Computed values

tetragonal Ni2AgCuIn8 (space group P422, tetragonal), (110)-oriented surface, d_slab = 4.6 Å
functional: BEEF-vdW
calculated band gap: 0.00 eV

monoclinic Fe2Pt2PdNi2 (space group C2/m, monoclinic), (100)-oriented surface, d_slab = 8.1 Å
functional: GGA-PBEsol
calculated band gap: 0.00 eV

orthorhombic NbW2 (space group Cmmm, orthorhombic), (100)-oriented surface, d_slab = 9.5 Å
functional: HISS
calculated band gap: 0.00 eV

cubic MgScCuZn (space group F-43m, cubic), (110)-oriented surface, d_slab = 9.0 Å
functional: HSE
calculated band gap: 0.00 eV

orthorhombic Nb6Cr2Sn (space group Imm2, orthorhombic)
functional: r²SCAN
calculated band gap: 0.00 eV

Ag2CdSiS3Te (space group Cm), (010) surface, 7.9 Å film
functional: HSE
calculated band gap: 2.51 eV

orthorhombic YNiGe2 (space group Cmcm, orthorhombic), (001)-oriented surface, d_slab = 4.1 Å
functional: HSE
calculated band gap: 0.00 eV

orthorhombic BaMg5Pt2 (space group Immm, orthorhombic), (010)-oriented surface, d_slab = 4.1 Å
functional: HSE
calculated band gap: 0.00 eV

monoclinic ZrW2O8 (space group C2/m, monoclinic)
functional: GGA-PBEsol
calculated band gap: 2.94 eV
measured: ZrW2O8 (P213): band gap 4.0 eV

monoclinic Pb2O3 (space group P21/c, monoclinic), (001)-oriented surface, d_slab = 7.2 Å
functional: HISS
calculated band gap: 2.30 eV

trigonal FeCo3Ni8 (space group P-31m, trigonal)
functional: PBEsol+SOC
calculated band gap: 0.00 eV

Y5Ru4Ga (space group P4/mmm), (101) surface, 13.3 Å film
functional: GAM
calculated band gap: 0.00 eV

tetragonal TaPdZn2 (space group P4/mmm, tetragonal), (110)-oriented surface, d_slab = 6.1 Å
functional: HSE12
calculated band gap: 0.00 eV

Sr3BiS4 (space group I4/mmm)
functional: r²SCAN+SOC
calculated band gap: 0.00 eV

KLi2Sb, (010)-oriented slab, about 14 Å thick, orientation given in the ordered crystal's axes, with indium in place of the outermost lithium
functional: HISS+SOC
calculated band gap: 1.09 eV

rhombohedral Co2AgCu (space group R-3m, rhombohedral), (11-20)-oriented surface, d_slab = 5.2 Å
functional: HSE
calculated band gap: 0.00 eV